Simulation summary

formula; space group; case; method; remark; result; measured
MnNiZn6; I4/mmm; -; r²SCAN+rVV10; doubtful: it includes the strain energy of another functional's geometry; formation energy -0.12 eV/atom; -
Bi2SbTe3; P-3m1; -; PET-OMat-S+D3(BJ) (machine-learned potential); -; "shear modulus (Hill average) 16.50 GPa; Young's modulus (Hill average) 42.96 GPa; elastic constant C11 60.79 GPa; elastic constant C12 21.69 GPa; elastic constant C13 29.55 GPa; elastic constant C33 43.18 GPa"; -
CaSiBr6; R-3; -; PET-MAD-S 1.6 (machine-learned potential); -; "shear modulus (Hill average) 14.77 GPa; Young's modulus (Hill average) 36.98 GPa; elastic constant C11 42.55 GPa; elastic constant C12 9.98 GPa; elastic constant C13 17.70 GPa; elastic constant C33 50.41 GPa"; -
Sb4Te3; R-3m; -2.25% (0001) biaxial strain; optPBE-vdW; -; volume 33.4 Å³/atom; unstrained Sb4Te3 (R-3m): volume 31.50 Å³/atom (293 K, diffraction)
C6Cl2N2S4; P2_1/c; under 2 GPa; r²SCAN+D3(BJ); -; lowest optical phonon at the zone centre (negative if imaginary) 34.77 cm⁻¹; -
Fe6GaGe; P-6m2; -2% (0001) biaxial strain; DFT (r2SCAN); -; "density of states within about 0.2 eV of the Fermi level 0.549 states/eV per atom; spin polarisation near the Fermi level -26.29 %; largest spin moment on one atom 2.555 μB; energy relative to the unstrained cell 9.709 meV/atom; mean in-plane stress, positive in tension -6.794 GPa"; -
Sc4GaC2Sb; P-6m2; -; DFT (r2SCAN); -; "density of states within about 0.2 eV of the Fermi level 0.246 states/eV per atom; shear modulus (Hill average) 66.87 GPa; Young's modulus (Hill average) 164.3 GPa; elastic constant C11 198.8 GPa; elastic constant C12 66.35 GPa; elastic constant C13 43.03 GPa"; -
ZrTiTa2N4; Pmm2; +1% (001) biaxial strain; PET-OMAD-S (machine-learned potential); -; volume 10.6 Å³/atom; -
Fe8Rh3Pd2Ni3; Amm2; -; MACE-MPA-0 (machine-learned potential); without LO-TO splitting; highest zone-center phonon 238 cm-1; -
FeSn8; P-62m; -; DFT (r2SCAN); -; formation energy 0.25 eV/atom; -
LaIrCoSi2; I-4m2; -; DFT (LDA); -; density of states within about 0.2 eV of the Fermi level 0.513 states/eV per atom; -
Cs2BaPb2Te4; C2/m; -; GW (G0W0@HSE06); -; theoretical smallest direct gap 1.703 eV; -
C18H14O2S2; P-1; -; HSE06+D3(BJ); -; theoretical smallest direct gap 1.636 eV; -
Cs2CdTiO4; I-4; -; hybrid DFT (HSE06); -; formation energy -2.10 eV/atom; -
CaNiO2; P4/mmm; -; LDA+U; -; electron effective mass 1.09 m_e; -
fergusonite LuNbO4; -; uniaxial strain ε = -2% along [010]; hybrid DFT (HSE06); -; "lattice constant a 7.014 Å; lattice constant b 10.64 Å; lattice constant c 5.062 Å; density 7.823 g/cm³; mean distance to the nearest neighbour 1.939 Å; shortest distance from O to its first shell of neighbours 1.842 Å"; LuNbO4 (C2/c): a = 6.981, b = 10.827, c = 5.041 Å (single crystal, single-crystal X-ray diffraction, on the paper's own axes)
Sb2O3; P63mc; at 4 GPa; DFT (PBEsol); -; theoretical smallest direct gap 0.815 eV; Sb2O3 (Pccn) at ambient pressure: band gap 3.32 eV (powder, UV-Vis diffuse reflectance)
Rb6O2ClBr; Cmmm; in the K6O2ClBr lattice; DFT (r2SCAN); -; theoretical band gap 1.16 eV; -
MgTi2N; C2/m; -; MS0; -; volume 14.6 Å³/atom; -
Nb6AlGa; P-4m2; -; SevenNet-0 (machine-learned potential); -; formation energy -0.19 eV/atom; -
NbCu2; Immm; -; WC; -; "density of states within about 0.2 eV of the Fermi level 0.492 states/eV per atom; mean Fermi velocity 4.034 10⁵ m/s"; -
Pd2Co3In2; C2/m; -; PBEsol+SOC; -; magnetic moment 0.65 μB/atom; -
Fe5Ni6Al; Immm; uniaxial strain ε = -0.75% along [001]; DFT (PBEsol); -; magnetic moment 1.28 μB/atom; -
Co3Si; Pm-3m; AFM, alternating (111) planes; DFT (PBEsol); -; magnetic moment 0.00 μB/atom; -
TiS2; P6_3/mmc; -; r²SCAN+rVV10; doubtful: so small a gap may close between the k-points; "onset of strong absorption (10 per μm) 1.250 eV; reflectance at 589 nm 26.97 %; refractive index at 589 nm 2.875; extinction coefficient at 589 nm 0.855; refractive index at 193 nm 1.206; extinction coefficient at 193 nm 1.775"; TiS2 (P-3m1): refractive index 3.79 (at 589 nm, only one index listed)
CdB2Te4; I422; in the PbB2Te4 lattice; DFT (PBEsol); -; "mean distance to the nearest neighbour 2.436 Å; mean distance from the Cd site to its 8 nearest neighbours 3.327 Å"; -
LaFeSnN; P4/nmm; spins alternating (110) planes; hybrid DFT (HSE06); -; theoretical band gap 0.00 eV; -
BaSiO3; R-3m; -; TM; -; electron effective mass 0.41 m_e; -
Nb2V3Fe; R-3m; -; SevenNet-0 (machine-learned potential); -; "elastic constant C44 41.08 GPa; Poisson's ratio (Hill average) 0.396; longitudinal speed of sound in a polycrystal 5.726 km/s; transverse speed of sound in a polycrystal 2.378 km/s; elastic Debye temperature 327.9 K"; -
LaZnIn; P6_3mc; -; BLYP; doubtful: it includes the strain energy of another functional's geometry; formation energy -0.47 eV/atom; -
Sc4SbS2; Cmcm; -3% (001) biaxial strain; DFT (r2SCAN); -; "density of states within about 0.4 eV of the Fermi level 0.526 states/eV per atom; energy relative to the unstrained cell 17.36 meV/atom; mean in-plane stress, positive in tension -4.618 GPa"; -
Ru4Co3; I4/mmm; -; PET-OMat-S (machine-learned potential); -; "shear modulus (Hill average) 138.2 GPa; Young's modulus (Hill average) 342.7 GPa; elastic constant C11 425.2 GPa; elastic constant C12 61.45 GPa; elastic constant C13 172.1 GPa; elastic constant C33 315.6 GPa"; -